Computed values

Al$_3$GaO$_6$ (R-3, #148), R-3 ordered phase, 50% dissimilar pairs by PBE0@PBE => calculated band gap 7.46 eV [expt.: Al3GaO6 (alloy, R-3c): band gap = 7.88 eV (film, XPS energy-loss onset)]
ZnCd$_3$S$_4$ (P-43m, #215), sheared by +1.5% between the [001] and [110] axes by HSE06@PBE => calculated band gap 2.29 eV
BaMg2 (P63/mmc) by revPBE => calculated band gap 0.00 eV
Cu4SnBi10 (R3m) by LDA => calculated band gap 0.00 eV
LiAl (P4/mmm) by PBE => calculated band gap 0.00 eV [expt.: LiAl (NaTl type, Fd-3m): band gap = 0 eV (metallic, no gap)]
BP (P-6m2, #187) by HSE06 => calculated band gap 1.06 eV [expt.: BP (F-43m): band gap = 2.0 eV (298 K)]
CoPdSi$_4$ (R-3m, #166) by LDA => calculated band gap 0.00 eV
AuBr (P42/ncm), -1.2% biaxial strain in the (001) plane by PBE+D3(BJ) => calculated band gap 1.46 eV
CaRbBr$_2$I (Pmma, #51) by HSE06@PBE => calculated band gap 4.41 eV
InGaP2 (P3m1), on the lattice of InGaAs2 by HSEsol => calculated band gap 0.54 eV [expt.: unstrained Ga0.5In0.5P (alloy, F-43m): band gap = 1.9 eV (298 K, direct, random alloy (disordered Ga/In))]
BHfN$_2$Cl (I-4m2, #119) by PBEsol => calculated band gap 2.87 eV
Sn$_2$TiZrS$_8$, sheet, ε$_{biax}$ = +3% in plane by HSE06 => calculated band gap 1.14 eV